Calculated properties

NbPtAu in Cmcm, (001) surface, 6.9 Å film by MS1 => theoretical band gap 0.00 eV
Sn$_{4}$GeSi$_{7}$ in Cm by r2SCAN => lattice constant a 18.01 Å, lattice constant b 4.103 Å, lattice constant c 8.270 Å
La$_{2}$Cu$_{3}$MnGe$_{4}$ in P-4m2, Mn$_{\mathrm{Ge}}^{×}$ (site 1 of 3), 30-atom cell, from the pure elements by PBEsol => formation energy 1.50 eV
Al5P2As3 in Imm2 by mBEEF (remark: doubtful: it includes the strain energy of another functional's geometry) => formation energy -0.71 eV per atom
HfNi2Si2 in I4/mmm, Mo substituting for Ni, 1 in 10 by LDA => density of states within about 0.4 eV of the Fermi level 0.553 states/eV per atom
PaCl$_{4}$ in I4$_{1}$/amd, (001) surface, 11.2 Å film by HSE06 => ionization potential 6.14 eV
ZnPS3 in P-1, sheet, 2 layers by HISS => theoretical smallest direct gap 4.749 eV
Pb$_{4}$SSe$_{2}$Te in P-1, Te$_{\mathrm{S}}^{×}$, 32-atom cell, from the pure elements by r2SCAN => formation energy 0.38 eV
K₃P₂RbZn in #160 by PBEsol => formation energy -0.37 eV per atom
InGaNAs in Pmm2, Ga$_{\mathrm{i}}^{×}$, 32-atom cell, from the pure elements by optPBE-vdW (remark: doubtful: it includes the strain energy of another functional's geometry) => formation energy 1.61 eV
Fe$_{2}$NiGa in I4/mmm, (100) surface, 6.9 Å film by PBEsol+DMFT => largest lasting moment of a d shell in the paramagnet 2.410 μB, largest instantaneous moment of a d shell 2.652 μB
Ag4Zn3 in P6/mmm, Au substituting for Ag (14-fold site), 6.25% Au by HSE06 (remark: doubtful: the cells may differ in a second way, such as a distortion that only some of them made, so their differences needn't come from the stated change) => density of states within about 0.4 eV of the Fermi level 0.281 states/eV per atom
CaPtAuAl$_{2}$ in Fmm2 by r2SCAN => bulk modulus 96 GPa
Ag$_{5}$Sn in C2/m, (100) surface, 9.5 Å film by HISS => theoretical band gap 0.00 eV
MgTi in P4/nmm, (101) surface, 13.7 Å film by r2SCAN => work function 3.61 eV
clinopyroxene MgGeO$_{3}$, Sc$_{\mathrm{Mg}}$ (site 2 of 2), 1 in 8 by HSE06 => theoretical widest gap near the Fermi level 4.210 eV, theoretical gap between filled and empty levels 0.000 eV [lab value: undoped MgGeO3 (Pbca): optical gap = 5.68 eV (polycrystal, 295 K, diffuse reflectance)]
Y$_{6}$GaTe$_{5}$ in C2/m, (010) surface, 6.4 Å film by PBEsol => density of states within about 0.2 eV of the Fermi level 0.546 states/eV per atom
TiGeO$_{4}$ in C2/m, (110) surface, 7.0 Å film by r2SCAN+D3(BJ) => ionization potential 7.91 eV
Ti$_{2}$ZrMoSe$_{7}$Te in Pm by PBEsol+DMFT => largest lasting moment of a d shell in the paramagnet 0.781 μB, largest instantaneous moment of a d shell 1.984 μB, mass enhancement of the quasiparticles 1.448
Ca$_{2}$Zn$_{3}$Ga$_{4}$Si in P-4m2, Va$_{\mathrm{Zn}}^{×}$ (5-fold site), 30-atom cell by GAM => density of states within about 0.4 eV of the Fermi level 0.310 states/eV per atom
Hg$_{2}$MgZnSe$_{4}$ in I-4 by r2SCAN => bulk modulus 53 GPa
InGa$_{2}$Al$_{2}$P$_{5}$ in Cm by MACE-MPA-0 (machine-learned potential) => bulk modulus 85 GPa
BaMgSi in Pnma by r2SCAN => bulk modulus 36 GPa
CuMn$_{2}$Sn$_{2}$ in P2/c, Sb$_{\mathrm{Sn}}$ (6-fold site), 1 in 12 by r2SCAN => lattice constant a 4.323 Å, lattice constant b 7.617 Å, lattice constant c 5.400 Å, mean distance from the doped site to its 6 nearest neighbours 2.697 Å, change in volume per atom 0.067 %
VNbW2O10 in P4mm, neutral O vacancy (next to 1 V and 1 W), 28-atom cell by HISS => theoretical gap between filled and empty levels 1.371 eV, net spin moment of the cell 2 μB, largest spin moment on one atom 1.679 μB
YTaN$_{2}$O in Pmc2$_{1}$, (010) surface, 12.2 Å film by r2SCAN+D3(BJ) => electron affinity 2.72 eV
Sc$_{4}$CN in C2/m by r2SCAN+D3(BJ) => density of states within about 0.2 eV of the Fermi level 0.483 states/eV per atom
Ga$_{3}$Al$_{2}$PAs$_{4}$ in Cm, (010) surface, 4.0 Å film by r2SCAN => surface energy 0.64 J/m²
Ti$_{4}$InBiN$_{2}$ in P-6m2, B$_{\mathrm{N}}$, 1 in 8 by HSE06 => density of states within about 0.4 eV of the Fermi level 0.473 states/eV per atom
ZrMo2Se4Te2 in Cm, sheet, 1 layer by r2SCAN (remark: doubtful: it includes the strain energy of another functional's geometry) => formation energy -0.72 eV per atom
VIr$_{8}$ in I4/mmm, neutral vanadium on the iridium site (next to 11 Ir and 1 V), 27-atom cell, V-rich by PET-OMat-S (machine-learned potential) => formation energy -1.43 eV
ErAg2In in Fm-3m, (110) surface, 4.9 Å film by r2SCAN => work function 3.46 eV